Simulation summary

Q: What does rev-vdW-DF2 give for In2PI (P-6m2)?
A: The volume is 37.0 Å³ per atom.

When Fe3P (I-4) is measured, the net moment is 1.38 μB/atom (extrapolated to 0 K, from the saturation magnetisation, on bulk and powder samples).
Task: estimate the revPBE result for schreibersite (Fe₃P).
Answer: total magnetic moment per atom 1.50 Bohr magnetons per atom

Q: What does r²SCAN give for CsMgBi (P4/nmm, No. 129)?
A: The crystallographic density D_x is 5.239 g/cm³, the mean nearest-neighbor separation is 3.306 angstrom, the lattice constant a is 5.036 angstrom, the unit-cell parameter c is 9.153 angstrom and the average Cs-site bond length (9 nearest neighbors) is 4.021 angstrom.

Q: What does PBE0@PBE give for LaLuAl₂O₆ (R32, No. 155) (+1% biaxial strain in the (0001) plane) (remark: doubtful)?
A: The theoretical bandgap is 7.52 eV.

Experiment gives In0.5Ga0.5N (alloy, wurtzite, P63mc) a band gap of 1.75 eV (film, 295 K, optical absorption).
Task: estimate the GLLB-SC result for InGaN₂ (P3m1, No. 156) (-0.5% uniaxial strain along [0001]).
Answer: theoretical bandgap 0.98 eV

Task: estimate the r²SCAN result for HfTa₃O₈ (P4/mmm, No. 123).
Answer: ΔE_f -2.81 eV per atom

Q: What does r²SCAN give for PbSi₅Ge₄C₂ (Cm, No. 8) (+1.5% biaxial strain in the (001) plane, other dimensions held)?
A: The DOS within ~0.4 eV of E_F is 0.091 states/eV per atom, the elastic strain energy is 5.686 meV/atom and the half-trace of the in-plane stress tensor (compression negative) is 3.227 GPa.

Task: estimate the PBE result for a 2D sheet of Sb₂Se₂Te (-1.5% biaxial strain in its plane).
Answer: VBM depth below vacuum 5.45 eV

Task: estimate the rev-vdW-DF2 result for Pb₄SSe₃ (Pmm2, No. 25).
Answer: volume 28.7 Å³ per atom

Q: What does PBE+D3(BJ) give for WNbS₄ (P6̄m2, No. 187) (-0.5% biaxial strain in the (0001) plane)?
A: The DOS within ~0.2 eV of E_F is 0.416 states/eV per atom, the elastic strain energy is 0.923 meV/atom and the half-trace of the in-plane stress tensor (compression negative) is -1.391 GPa.

Q: What does PBE give for MnFe2CoNi8 (P4/mmm) (-4.5% uniaxial strain along [001], other dimensions held)?
A: The total magnetic moment per atom is 1.29 Bohr magnetons per atom.

Q: What does PBE give for Cs4GaVCl12 (R-3m) (remark: doubtful: it includes the strain energy of another functional's geometry)?
A: The ΔE_f is -1.53 eV per atom.